{"compound": "BaAu4Ge12", "space_group": "Im-3", "method": "a learned potential, quasi-harmonic to first order, on a structure that the potential relaxed and DFT didn't", "thermal expansion along c at 300 K by a learned potential [10⁻⁶/K]": 10.8}
{"compound": "yttrium silver antimonide (Y3Ag3Sb4)", "space_group": "I-43d", "method": "DFT-r2SCAN", "net moment [μB per atom]": 0.00}
{"compound": "hexagonal ZrBaSe3", "method": "rev-vdW-DF2", "density [g/cm³]": 5.53, "energy above competing phases [meV/atom]": 65, "states at Fermi level [per eV per atom]": 0.18}
{"compound": "MoTaSe3Cl", "space_group": "P3m1", "method": "r²SCAN+D4, averaged at 300 K", "mean hole mass [mₑ]": 2.12}
{"compound": "SrSmO4B", "space_group": "P-6m2", "method": "DFT-r2SCAN", "energy of formation [eV per atom]": -3.25}
{"compound": "Ac2Ni2I", "space_group": "P-6m2", "method": "r²SCAN+rVV10", "energy of formation [eV per atom]": -0.74}
{"compound": "WMg2Te2Cl4", "space_group": "P3m1", "method": "r²SCAN+rVV10", "net moment [μB per atom]": 0.00}
{"compound": "bismuth iodide (BiI3)", "space_group": "P-31m", "expt.": "BiI3 (R-3): volume 42.23 Å³/atom (diffraction)", "method": "r²SCAN+rVV10", "volume [Å³ per atom]": 43.0}
{"compound": "Na4MgBi2", "space_group": "R3m", "method": "r²SCAN+rVV10, Reuss's bound at 300 K", "Reuss bulk modulus at 300 K by r2SCAN with dispersion forces [GPa]": 22}
{"compound": "K2Na2Au intermetallic", "space_group": "P4/nmm", "system": "spin-restricted", "method": "DFT-r2SCAN", "density [g/cm³]": 2.19, "cohesive energy [eV/atom]": 1.56, "states at Fermi level [per eV per atom]": 0.504}
{"compound": "HgSbO3", "space_group": "P-31m", "method": "DFT-r2SCAN", "density [g/cm³]": 6.71, "energy above competing phases [meV/atom]": -17, "cohesive energy [eV/atom]": 3.49}
{"compound": "Zr2CoP", "space_group": "Pmmn", "method": "DFT-r2SCAN", "net moment [μB per atom]": 0.00}
{"compound": "Be2ZnP2", "space_group": "P-3m1", "method": "DFT-PBEsol", "phonon-limited resistivity at 300 K along the best direction [μΩ cm]": 32.73, "ratio of the highest to the lowest resistivity by direction": 1.20, "phonon-limited resistivity at 77 K by Ziman's formula [μΩ cm]": 4.27, "rise of the phonon-limited resistivity with temperature at 300 K [% per K]": 0.41, "Drude lifetime of the electrons at 300 K [fs]": 13.3, "plasma energy in PBEsol [eV]": 3.26}
{"compound": "Sn2OF2", "space_group": "P21/m", "method": "r²SCAN+rVV10", "energy of formation [eV per atom]": -2.03}
{"compound": "lithium iridium antimonide (LiIrSb)", "space_group": "F-43m", "method": "DFT-PBEsol", "volume [Å³ per atom]": 18.3}
{"compound": "GeF3", "space_group": "P21/c", "method": "DFT-r2SCAN", "volume [Å³ per atom]": 14.1}
{"compound": "Mg2OsH6", "space_group": "Fm-3m", "method": "r²SCAN+D3", "energy of formation [eV per atom]": -0.43}
{"compound": "thallium bismuth sulfide (TlBiS2)", "space_group": "P63/mmc", "expt.": "TlBiS2 (R-3m): volume 26.59 Å³/atom (295 K, diffraction)", "method": "optB86b-vdW", "volume [Å³ per atom]": 26.9}
{"compound": "Au2Sr3O4Cl2", "space_group": "I4/mmm", "method": "r²SCAN, for the best-conducting or the mean polarisation", "photon energy at which transitions between bands give an ε2 of 1 for the best-conducting or the mean polarisation [eV]": 1.98, "energy of the lowest plasmon for the best-conducting or the mean polarisation [eV]": 1.86}
{"compound": "aluminum nitride (AlN)", "space_group": "P63/mmc", "system": "gap: G0W0", "method": "the Bethe-Salpeter equation (on r²SCAN's bands, from G0W0's gap)", "calculated photon energy of the first bright exciton (counted from G0W0's gap) [eV]": 7.43}
{"compound": "Tl2SeO3", "space_group": "Cc", "method": "optB86b-vdW", "calculated band gap [eV]": 2.69}
{"compound": "calcium indium antimonide (Ca5In2Sb6)", "space_group": "Pbam", "method": "DFT-r2SCAN", "static permittivity": 19.9}
{"compound": "B19 RhMo", "space_group": "Pmma", "method": "PBEsol with the coupling to phonons", "Sommerfeld coefficient γ [mJ/(mol K²)]": 5.18}
{"compound": "ScRu2Al", "space_group": "Fm-3m", "method": "r²SCAN with the coupling to phonons", "Sommerfeld coefficient γ in r2SCAN [mJ/(mol K²)]": 15.28}
{"compound": "2H-PbI2", "space_group": "P-3m1", "expt.": "refractive index 2.7", "method": "r²SCAN, of the electrons alone, at long wavelengths", "birefringence": 0.315, "refractive index": 2.379}
{"compound": "RbSbSe2", "space_group": "C2/c", "method": "r²SCAN+rVV10", "static permittivity": 14.9}
{"compound": "SnGeTe2", "space_group": "R3m", "system": "temperature: 600, bands: hse06, carriers: holes, doping: 19", "method": "strained cells' stresses (r²SCAN+rVV10)", "longitudinal modulus, as AMSET was given it [GPa]": 68}
{"compound": "ruthenium lead hydride (RuPb2H6)", "space_group": "Fm-3m", "method": "G0W0@r²SCAN (with r²SCAN's spin-orbit coupling added)", "calculated least direct gap by G0W0 with spin-orbit coupling [eV]": 2.15, "calculated excess of the least direct gap over the band gap by G0W0 with spin-orbit coupling [eV]": 0.18}
{"compound": "LiMoO3F", "space_group": "C2/m", "method": "DFT-HSE06", "static permittivity": 12.1}
{"compound": "YbBi2", "space_group": "Cmcm", "method": "DFT-PBEsol", "ratio of the highest to the lowest resistivity by direction": 3.85, "phonon-limited resistivity at 300 K along the best direction [μΩ cm]": 15.09, "resistivity at 300 K of a square wire 8 nm wide [μΩ cm]": 29.5}
{"compound": "Ba3B2N4", "space_group": "Pnna", "method": "DFT-HSE06", "calculated least direct gap [eV]": 2.33}
{"compound": "NaPdSn intermetallic", "space_group": "Pnma", "method": "DFT-r2SCAN", "energy of formation [eV per atom]": -0.44}